## monoclinic Na4HgO3 (10-1) [C2/c]
r²SCAN results
surface energy: 0.5 J/m2

## SrPtSi [P213]
r²SCAN results
bulk modulus: 88 GPa

## R-Nb2O5, S(i) defect
the study of a defect in HSE06 (with r2SCAN's lattice and size correction) results
defect's donor level by HSE06, below the conduction-band bottom: 0.96 eV
defect's acceptor level by HSE06, above the valence-band top: 2.85 eV
defect's deepest level by HSE06, from the nearer band edge: 1.39 eV

## monoclinic Y4In2O (011) [P2_1/m]
r2SCAN+rVV10 results
surface energy: 1.1 J/m2

## cubic Nb7Ga [Im-3m]
r²SCAN results
energy of formation: -0.1 eV/atom

## cubic CaPd7 [Fm-3m]
r²SCAN results
energy of formation: -0.3 eV/atom

## orthorhombic MnAl2Ge [Cmcm]
r²SCAN results
largest atomic moment: 1.91 μB
magnetisation: 0.00 T
size of the spin polarisation at Fermi level: 0.00 %
lead of parallel spins over the best other order: -146 meV per magnetic atom

## orthorhombic NdPS [Pnma]
r2SCAN+rVV10 results
volume: 22 Å³/atom

## rhombohedral Y5Zr3N8 [R-3m]
LDA results
density: 6.68 g/cm³
energy above competing phases: 2 meV/atom
states at Fermi level: 0.21 per eV per atom

## cubic Mo3Ni3N [Fd-3m]
r2SCAN+rVV10 results
remark: the magnetic order is undecided
net moment: 0.0 μB/atom

## hexagonal Ti3Cr2Ge3 (0001) [P6_3/mcm]
r²SCAN results
remark: on (0001), next to Ti
barrier to splitting gaseous H2 in r2SCAN: 0.005 eV

## Li24AgNb7O32 [R3m]
HSE06 results
calculated band gap: 2.7 eV

## hexagonal Zr2IrAl3 (10-10) [P6_3/mmc]
r²SCAN results
surface energy: 1.7 J/m2

## tetragonal TlCu15Zn8Ge8S32 [P-4]
r2SCANh results
calculated band gap: 1.1 eV

## triclinic Mg7MoO4(O2)6 [P1]
r²SCAN results
energy of formation: -1.8 eV/atom

## wolframite-type NiMoO4
HSE06 results
largest atomic moment: 1.71 μB
magnetisation: 0.00 T
lead of parallel spins over the best other order: -10 meV per magnetic atom
measured: NiMoO4 (C2/m): ordered moment 1.62 μB (for Ni, 1.5 K, neutron powder diffraction)